Calculated properties

According to DFT-PBEsol, In5GaSb6 (space group P3m1) has a volume per atom of 34 Å³ per atom.

According to DFT-PBEsol, KRhTe2 (space group P-3m1) has a volume per atom of 28 Å³ per atom.

According to DFT (LDA), Ti4CuGaN2 (space group P-6m2) has a volume per atom of 12 Å³ per atom.

At the MACE-MPA-0 (machine-learned potential) level, La2YO3 (space group P-3m1) shows a volume per atom of 16 Å³ per atom.

According to DFT-PBEsol, V2Ni4Al3Ga3 (space group I4/mmm) has a volume per atom of 12 Å³ per atom.

At the DFT-PBEsol level, Cu2AuZn3 (space group P4/mmm) shows a volume per atom of 13 Å³ per atom.

At the HISS+SOC level, La3Y3Zn3AlTl2 (space group Imm2) shows a volume per atom of 27 Å³ per atom.

According to DFT-r2SCAN, Hf8AlPb3 (space group P422) has a volume per atom of 22 Å³ per atom.

At the SOGGA level, In2Ga2AsP3 (space group Pm) shows a volume per atom of 23 Å³ per atom.

At the DFT-PBEsol level, Er4Au3Li (space group P4/mmm) (remark: not the ground state) shows a volume per atom of 23 Å³ per atom.

According to DFT-HSE06, W5Mo3 (space group P4/mmm) has a volume per atom of 16 Å³ per atom.

At the PET-OMat-S (machine-learned potential) level, TaNb2Mn3 (space group P4/mmm) shows a volume per atom of 14 Å³ per atom.

According to DFT-PBEsol, GeSiC2 (space group P-4m2) (+2% biaxial strain in the (001) plane) has a volume per atom of 11 Å³ per atom.

According to WC, Si (silicon) (space group Ia-3) has a volume per atom of 18 Å³ per atom. When it is measured, the volume is 18.26 Å³/atom (diffraction).

At the SOGGA level, TlGa2Al3As6 (space group P3m1) shows a volume per atom of 24 Å³ per atom.

At the GFN1-xTB (tight binding) level, Ga5NP4 (space group I-4) shows a volume per atom of 20 Å³ per atom.

At the PET-MAD-S 1.6 (machine-learned potential) level, Ba3SrGa4Si4 (space group P-6m2) (ε_[0001] = -1.5%, uniaxial) shows a volume per atom of 25 Å³ per atom.

At the SOGGA level, Zr2HfN3 (space group Immm) shows a volume per atom of 12 Å³ per atom.

According to AM05, V4GaGe (space group P4/mmm) (under biaxial strain of +2% in the (001) plane) has a volume per atom of 14 Å³ per atom.

According to DFT-HSE06, TaCu3 (space group P4/mmm) has a volume per atom of 14 Å³ per atom.

According to DFT-PBEsol, Zr3MoAu2 (space group P4/mmm) has a volume per atom of 19 Å³ per atom.

At the DFT-HSE06 level, In2CoNiSb2 (space group R3m) (under biaxial strain of -0.5% in the (10-10) plane) shows a volume per atom of 19 Å³ per atom.

According to DFT-PBEsol, CSi3 (space group Cm) has a volume per atom of 14 Å³ per atom.

According to DFT (LDA), NaAlZrO4 (space group I-4) has a volume per atom of 16 Å³ per atom.